crystal  symmetry  system  measured  theory  remark  highest zone-center phonon frequency [cm⁻¹]
Ra₂SrBr₆  P6̄2m, No. 189  constrained to the Ba₂SrBr₆ lattice  -  GGA-PBEsol  without LO-TO splitting  153
Ca₂Au  Cmce, No. 64  -1% [100] uniaxial strain  -  PET-OMat-S (machine-learned potential)  without LO-TO splitting  161
copper(I) sulfide  Pn3̄m, No. 224  -  -  optB88-vdW  without LO-TO splitting  422
15R-ZnS  R3m  +4.5% biaxial strain in the (0001) plane  unstrained ZnS (F-43m): highest zone-centre phonon 277 cm⁻¹ (Raman scattering at room temperature)  GGA-PBEsol  without LO-TO splitting  324
YTiRuAg  P4mm  -  -  HSE  without LO-TO splitting  279
zinc orthotitanate  Fd3̄m, No. 227  -  Zn2TiO4 (alloy, Fd-3m): highest zone-centre phonon 721 cm⁻¹ (295 K, polarized Raman)  GGA-PBEsol  without LO-TO splitting  741
KCu₂SbSe₄  I4̄2m, No. 121  -  -  r²SCAN  without LO-TO splitting  237
Rb₂CaMgF₆  Fm3̄m, No. 225  at a pressure of 1.5 GPa  -  SevenNet-0+D3(BJ) (machine-learned potential)  without LO-TO splitting  483
platinum(II) sulfide  P4₂/mmc, No. 131  -  -  BEEF-vdW  without LO-TO splitting  439
Hf2PtSe3STe2  Cm  +1% biaxial strain in the (001) plane  -  r2SCAN+D3(BJ)  without LO-TO splitting  351
Ru₂Cu  P6̄m2, No. 187  -  -  GGA-PBEsol  without LO-TO splitting  285
HfTaWMo  Pmmm, No. 47  constrained to the TiTaWMo lattice  -  PET-MAD-S 1.6 (machine-learned potential)  without LO-TO splitting  230
LiRhS₂  P3̄m1, No. 164  sheared by +1.5% between the [0001] and [11̄00] axes  -  r²SCAN  without LO-TO splitting  325
PbCd3S4  Cm  +1% biaxial strain in the (100) plane  -  r²SCAN  without LO-TO splitting  303
Sc2Mn2Ni3Ru  Fmmm  -  -  GGA-PBEsol  without LO-TO splitting  298
lead metasilicate  Pm3̄m, No. 221  (001) in-plane biaxial strain of -4.5%  -  r²SCAN  without LO-TO splitting  715
MgCd₂HgTe₄  P4̄2m, No. 111  at a pressure of 2 GPa  -  DFT-LDA  without LO-TO splitting  278
SrLi2SiTe4  I-42m  +0.8% biaxial strain in the (001) plane  -  r²SCAN  without LO-TO splitting  354
rock-salt VC  Fm-3m  -  -  HSE  without LO-TO splitting  558
cadmium oxide  I4/m, No. 87  +1.2% [100] uniaxial strain  unstrained CdO (rocksalt, Fm-3m): highest zone-centre phonon 262 cm⁻¹ (infrared measurements)  HSE  without LO-TO splitting  560
MgHg₂Zn₃Te₆  P3m1, No. 156  -3.6% [0001] uniaxial strain  -  GGA-PBEsol  without LO-TO splitting  280
PdPt₅Ag₂  Immm, No. 71  -0.8% [001] uniaxial strain  -  r²SCAN  without LO-TO splitting  214
LaCuAs  P6₃/mmc, No. 194  -  -  PET-MAD-S 1.6 (machine-learned potential)  without LO-TO splitting  204
Hf₅Co₃  P4/mmm, No. 123  -  -  GGA-PBEsol  without LO-TO splitting  199
Rb₂SiF₂Cl₄  C2/m, No. 12  -  -  GGA-PBEsol  without LO-TO splitting  812
LaSc₂Ga₂  I4/mmm, No. 139  -  -  PET-OMat-S (machine-learned potential)  without LO-TO splitting  227
BaIrNiCu  R3m, No. 160  (0001) in-plane biaxial strain of +0.8%  -  PET-OMat-S (machine-learned potential)  without LO-TO splitting  220
Ba3NiO4  I4/mmm  on the lattice of Ba3PtO4  -  HSE  without LO-TO splitting  536
LaScCN₂O₂  P3m1, No. 156  -  -  SevenNet-l3i5 (machine-learned potential)  without LO-TO splitting  2192
CsClF₆  R3̄m, No. 166  -  -  PET-MAD-S 1.6+D3(BJ) (machine-learned potential)  without LO-TO splitting  610
Pb2SeTe  P-3m1  -  -  r²SCAN  without LO-TO splitting  123
Cs₂SnCl₃I  I4mm, No. 107  -  -  GGA-PBEsol  without LO-TO splitting  175